Simulation summary

[the Bethe-Salpeter equation (on r2SCAN's bands)] Sb3O5F3 (#1): BSE-calculated electron–hole binding energy of the lowest-lying spin-singlet exciton = 0.879 eV, energy offset ΔE of the lowest optically bright exciton from the lowest singlet state = 0.000 meV, total oscillator strength of the lowest bright exciton = 0.13 per nm³, energy of the lowest singlet exciton relative to the lowest triplet = 182.3 meV
[r2SCAN+D4] GaSe (#187): minimum VB1–VB2 splitting over states near the VBM = 1.08 eV, smallest principal effective mass of holes = 0.16 m_e, hole effective mass in the heaviest direction = 1.67 m_e, VB1–VB2 splitting at the VBM = 1.29 eV, energy of the lowest opposite-spin conduction state above the conduction band minimum = 0.00 eV, depth of the highest opposite-spin valence state below the valence band maximum = 0.00 eV [experiment: hole mass = 1.1 m_e (epsilon (AB stacking), in the basal plane, 85 K, ARPES)]
[an independent-particle absorption spectrum (r2SCAN, shifted to HSE06's gap)] CuLiO (#139): electronic contribution to the relative permittivity at the independent-particle level = 4.88, IPA birefringence Δn(0) in the static limit = 0.075, static refractive index in the independent-particle approximation = 2.21, calculated absorption onset offset E_onset − Eg = 0.67 eV
[r²SCAN] TaAgO3 (#2): theoretical density = 7.82 g/cc, atomization energy per atom = 6.05 eV atom⁻¹ [experiment: TaAgO3 (perovskite type): density = 9.244 g/cm³ (X-ray cell volume)]